Q: What does PBEsol ΔSCF on r²SCAN+rVV10 geometries give for a Hf atom (bonded to 4 O, and to O of the surface) of intact adsorbed Hf(OiPr)4 on hydroxylated α-Al2O3(0001) slab carrying 15.3 bridging OH groups per square nanometer of surface (coverage = 0.73/nm2) (remark: not checked against measurements; less sure for a transition metal in a compound)?
A: The core-level Hf 4f7/2 binding-energy shift (relative to Hf bonded to 4 O in gaseous Hf(OiPr)4) is -0.49 eV.

Task: estimate the r²SCAN+rVV10 result for HNEtMe adsorbed on bare Mo(110) (coverage 0.89 per nm², intact) (remark: this method missed its lab check).
Answer: adsorption energy (negative if bound) -1.46 eV

Task: estimate the rev-vdW-DF2 result for Ta(CH3)3Cl2 adsorbed on Al-terminated Al3Ta(110) (remark: an adsorbed state has a lower form, perhaps behind a barrier).
Answer: minimum bond length from adsorbed-species chlorine to surface aluminum 2.65 Å, length of the longest Ta-C bond within the adsorbed species 2.15 Å and length of the longest Ta-Cl bond within the adsorbed species 2.42 Å

Q: What does DFT (r2SCAN) give for S at the Σ7 symmetric tilt GB with (321) boundary plane and [-111] rotation axis in fcc Cu (area per solute atom of 0.96 nm²) (remark: not checked against measurements)?
A: The FS segregation energy with the solute staying at the site exposed by cleavage, substitutional site in bulk Cu as zero (negative = bound) is -2.56 eV.

Q: What does r²SCAN with HSE06 band edges give for interstitial W in B-Ta2O5 [C2/c] (remark: a lower state may be missing; spin-orbit coupling matters here, and is left out; less sure for a partly filled d or f shell; an unsure finite-size correction; the host's gap is unsure)?
A: The (6+/5+) CTL above the VBM is 2.59 eV, the (6+/5+) CTL below the CBM is 2.15 eV, the (5+/4+) CTL above the VBM is 2.86 eV, the (5+/4+) CTL below the CBM is 1.88 eV, the (4+/2+) CTL above the VBM is 3.12 eV and the (4+/2+) CTL below the CBM is 1.62 eV.

Q: What does DFT (PBEsol) give for V-doped polar orthorhombic (Pca2_1) Hf0.5Zr0.5O2 with V on 12.5% of the cation sites and compensating vacancies on 3.12% of the cation sites (zero stress, one Zr14Hf13V4O64 SQS supercell, best unconstrained minimum-energy path found for switching 32 f.u.) (remark: not checked against measurements)?
A: The polarisation switching barrier is 31.8 meV per formula unit.

Q: What does r²SCAN + SOC give for A15 Mo3Si [Pm-3n] (remark: not checked against measurements)?
A: The squared free-carrier (Drude) plasma energy is 33.6 eV².

Q: What does transition-state theory on RPBE//r²SCAN+rVV10 give for the reaction Ga (adatom) + In (top layer) → Ga (top layer) + In (adatom) (an adatom's exchange into the top layer) on clean InAs(110) (1.57 nm² cell) (remark: not checked against measurements)?
A: The log₁₀ of the first-order rate constant for barrier crossing at 400 °C, in s⁻¹ is 5.8, the log₁₀ of the first-order rate constant for barrier crossing at 550 °C, in s⁻¹ is 7.0 and the log₁₀ of the first-order rate constant for barrier crossing at 700 °C, in s⁻¹ is 7.9.

Task: estimate the RPBE//r²SCAN+rVV10 result for the reaction Al* + F* + Sn(acac)2(g) → Al(acac)* + SnF(acac)(g) at a top Al atom (originally bonded to 5 F) on α-AlF3(01-12) at its fivefold site (1.92 nm² cell) (remark: not checked against measurements).
Answer: energy change on ligand uptake -0.77 eV

Q: What does hybrid DFT (HSE06) give for Li replacing Zn (LiZn) in wurtzite zinc monoxide (ground-state structure at each charge state q) (remark: not checked against measurements)?
A: The relaxation volume in charge state 0 is -3.8 Å^3.

Task: estimate the PBEsol ΔSCF on r²SCAN+rVV10 geometries result for a C atom (bonded to 3 H and N; one of 8 alike) of intact adsorbed Ti(NMe2)4 on amorphous InGaZnO4 bearing 6.9 OH groups per square nanometer (coverage = 0.86/nm2) (remark: not checked against measurements; one small patch, and a learned potential made the glass; the surface is metastable, as it has a lower form).
Answer: C 1s binding energy shift relative to C bonded to 3 H and N in gas-phase TDMAT -0.36 eV

Task: estimate the ωB97M-V/SMD//B3LYP-D4 with 12 explicit outer waters result for aqueous [Fe(NO3)(H2O)5]⁺ (octahedral, quintet, ligand bound by 1 O; ligand, in any protonation state: nitrate).
Answer: total outer-water charge (IAO) 0.36 e

Task: estimate the DFT (r2SCAN) result for Y3Ni6Al2 [Im-3m].
Answer: a-axis lattice constant 8.883 Å
As measured, Y3Ni6Al2 (Im-3m) has a = 8.915 Å (diffraction).

Task: estimate the HSE06 on r²SCAN+rVV10 geometries result for Zn-for-Al substitution at the (10-10) 180° domain wall of wurtzite-structure AlN (zigzag-type IDB*, defect charge state -1, defect coverage of one per 93 Å² of wall, planar wall displacement) (remark: not checked against measurements; uncorrected for its images' field, which can attract the wall).
Answer: energy barrier for the DW to step through the point defect, easy direction of motion 3.004 eV, Eb (wall step through the defect, harder direction) 3.230 eV, overall migration barrier of the domain wall past the defect in the easier direction 3.224 eV and overall activation energy for the domain wall to cross the defect, harder direction 3.230 eV

Q: What does r²SCAN+rVV10 give for a C atom (bonded to 3 H and C; one of 2 alike) of intact adsorbed iPrOH on Ru(0001)-(2×2) with 0.25 ML of O in hcp sites (coverage = 0.99/nm2)?
A: The d(C–H) is 1.09 Å, the r(C-C) is 1.51 Å and the vertical distance above the highest heavy atom of the adsorbate-free surface is 3.0 Å.

Q: What does ωB97X-D3(BJ) give for gaseous MgFCl (name: chlorofluoromagnesium)?
A: The ZPE correction is 0.092 eV.

Q: What does CCSD(T)//ωB97X-D3(BJ) give for the gas-phase ion-pair formation e⁻ + AlCl(NCO) → AlCl⁺ + NCO⁻ + e⁻ (remark: not checked against measurements)?
A: The thermochemical threshold Eth(0 K) is 8.80 eV.

Task: estimate the hybrid DFT (HSE06) result for oxygen interstitial (O_i) in a-In-Ga-Zn-O with In:Ga:Zn = 2:3:1 (at a site where it rests at charge 0 as a peroxide ion, with O bonded to Ga at 1.95 Å, In at 2.11 Å, and O bonded to Ga at 2.09 Å, In at 2.17 Å, In at 2.27 Å) (remark: a learned potential made the glass; not checked against measurements, and a related check on crystals missed; the RPA puts such levels lower in energy; one site in one model).
Answer: (0/2−) CTL below the CBM 1.17 eV

Q: What does rev-vdW-DF2 give for CH3CHCH2(ads) on the mixed Mo–Si termination of tetragonal MoSi2(110)?
A: The change in zero-point vibrational energy (ZPVE) upon adsorption is -0.01 eV, the total net Bader charge summed over the adsorbate atoms is -1.29 e, the adsorption-induced work function change at a coverage of one adsorbate per 1.25 nm² is -0.34 eV and the harmonic ν_max of the adsorbate is 2985 cm⁻¹.

Task: estimate the r²SCAN on HSE06 geometries result for Ta at an interstitial site (Ta_{i}) in diamond cubic elemental silicon (charge 0, spin 1/2, about C3v symmetry, nucleus: Si with 4 Si at 2.32 to 2.48 Å and 1 Ta at 2.46 Å, 2.46 Å from the atom with the most spin, mean of 3 alike) (remark: sensitive to the k-mesh; the isotropic part lacks core polarization).
Answer: isotropic part of the ²⁹Si hyperfine tensor 5.66 MHz and silicon-29 dipolar hyperfine coupling constant (A∥ − A_iso)/2 -0.16 MHz

Task: estimate the PBE0-D3(BJ) result for gaseous SiH3OC(CF3)(CHC(CF3)(O)).
Answer: nearest-neighbour Si–H distance 1.470 Å, longest silicon-hydrogen bond length 1.48 Å, nearest-neighbour C–F distance 1.320 Å and longest carbon-fluorine bond length 1.34 Å

Task: estimate the B3LYP-D4/C-PCM result for the third transition state in the aqueous cleavage of the Si-O bond of Si(OSiH3)2F-OSiH3 (a cluster model of SiO2) by water (helped by F⁻) (3 further explicit waters, etchant at 1 mol/L, associative path; at this point: Si-O breaks and H transfer).
Answer: Si–O(leaving group) distance 1.938 Å and abs(ν_imag) 100 cm⁻¹

Q: What does r²SCAN+rVV10 give for one Mo atom on free-standing graphene with a Stone-Wales defect (where it lands, in a periodic sheet of 72 atoms)?
A: The WF, atom side is 4.17 eV.

Task: estimate the optB88-vdW//rev-vdW-DF2 result for Ti(N(CH3)2)Cp adsorbed on N/Ti-terminated TiN(100) (remark: the same calculation in rev-vdW-DF2 missed its lab check).
Answer: formation energy relative to Ti(s), CH4(g), NH3(g) and H2(g) 4.61 eV